PET-OMat-S (machine-learned potential) run on orthorhombic FeTa (space group Cmmm) finished: volume per atom = 14.5 Å³/atom
r2SCAN+rVV10 run on orthorhombic Bi₂Te₃ (space group Pnma) finished: volume per atom = 35.2 Å³/atom; vs experiment: Bi2Te3 (R-3m): volume 33.95 Å³/atom (diffraction)
LDA run on hexagonal MgTe₄Y₂ (space group P-6m2) finished: volume per atom = 38.1 Å³/atom
LDA run on orthorhombic CdSeSnTe (space group Pmm2) finished: volume per atom = 26.8 Å³/atom
PET-OMAD-S (machine-learned potential) run on trigonal C₂HfSi (space group P3m1) finished: volume per atom = 13.0 Å³/atom
LDA run on orthorhombic IrO₄Ru (space group Cmmm), (010) biaxial strain, ε = -1.6% finished: volume per atom = 9.9 Å³/atom
CHGNet 0.3.0 (machine-learned potential) run on tetragonal CrN (space group I4/mmm), (001) biaxial strain, ε = -1.5% finished: volume per atom = 8.8 Å³/atom; vs experiment: unstrained CrN (Fm-3m): volume 8.92 Å³/atom (diffraction)
r²SCAN run on Li2Eu (space group Fd-3m) finished: volume per atom = 28.4 Å³/atom
r²SCAN run on trigonal Ag₅O₆PbSn (space group P312), uniaxially strained by -1.5% along [11-20] finished: volume per atom = 14.6 Å³/atom
SevenNet-l3i5 (machine-learned potential) run on tetragonal Bi₂OSr₄ (space group I4/mmm) finished: volume per atom = 32.4 Å³/atom
PET-OMat-S (machine-learned potential) run on hexagonal NbP₃Ta₂ (space group P-62c) finished: volume per atom = 18.0 Å³/atom
PBE+D3(BJ) run on trigonal ordered HgS₀.₂₅Se₀.₅Te₀.₂₅ (space group P3m1) finished: volume per atom = 30.0 Å³/atom
rigid-ion Morse (force field) run on MgZnO2 (space group R3m), +1.2% biaxial strain in the (0001) plane finished: volume per atom = 12.0 Å³/atom
r²SCAN run on cubic AlBiO₃ finished: volume per atom = 10.6 Å³/atom
r²SCAN run on tetragonal AsIn₂N (space group P-4m2) finished: volume per atom = 21.3 Å³/atom
GFN1-xTB (tight binding) run on rhombohedral ordered In₀.₂Ga₀.₈N (space group R3m) finished: volume per atom = 13.7 Å³/atom
PET-OMat-S (machine-learned potential) run on hexagonal NiPt (space group P-6m2), uniaxially strained by +1.2% along [0001] finished: volume per atom = 13.6 Å³/atom
PBEsol run on monoclinic Ba₂BiO₆Ta, (001) biaxial strain, ε = +0.5% finished: volume per atom = 15.6 Å³/atom
SevenNet-l3i5 (machine-learned potential) run on tetragonal BaHfZn₂ (space group P4/mmm), uniaxially strained by +1% along [110] (remark: doubtful: it relaxed to a cell whose proportions differ from the given one's by over 8%) finished: volume per atom = 24.8 Å³/atom
PET-OMat-S (machine-learned potential) run on cubic AgAu (space group Fd-3m) finished: volume per atom = 17.8 Å³/atom
PBE run on rhombohedral As₂MgRu (space group R3m) finished: volume per atom = 23.8 Å³/atom
PET-OMAD-S (machine-learned potential) run on orthorhombic AgAuGa₄ (space group Pmn2₁), (010) biaxial strain, ε = +0.8% (remark: doubtful: it relaxed to a cell whose proportions differ from the given one's by over 8%) finished: volume per atom = 17.5 Å³/atom
PET-MAD-S 1.6+D3(BJ) (machine-learned potential) run on rhombohedral AsBrMo (space group R3m), at 1 GPa finished: volume per atom = 20.2 Å³/atom
r²SCAN run on tetragonal MoNi (space group P4/mmm) finished: volume per atom = 12.9 Å³/atom
PBE run on LaIr2 (space group Fd-3m), -3% biaxial strain in the (001) plane finished: volume per atom = 18.8 Å³/atom; vs experiment: unstrained LaIr2 (Fd-3m): volume 18.92 Å³/atom (diffraction)
r²SCAN run on B1 CNb finished: volume per atom = 11.2 Å³/atom; vs experiment: volume 11.16 Å³/atom (diffraction)
PBEsol run on hexagonal AuPt (space group P-6m2), uniaxially strained by -1% along [0001] finished: volume per atom = 15.9 Å³/atom
PBE run on orthorhombic As₂PbS₄ (space group Pnma) finished: volume per atom = 23.5 Å³/atom; vs experiment: volume 23.16 Å³/atom (diffraction)
SevenNet-0 (machine-learned potential) run on monoclinic LuO₇ScSi₂ (space group C2) finished: volume per atom = 12.2 Å³/atom
PET-MAD-S 1.6 (machine-learned potential) run on tetragonal LaNbSe₄ (space group P-4m2) finished: volume per atom = 26.0 Å³/atom
r2SCAN+rVV10 run on hcp Cu, (0001) biaxial strain, ε = -1.6% finished: volume per atom = 11.1 Å³/atom; vs experiment: unstrained Cu (Fm-3m): volume 11.81 Å³/atom (diffraction)
PET-OMat-S (machine-learned potential) run on rhombohedral PbSi₄ (space group R3m) finished: volume per atom = 24.0 Å³/atom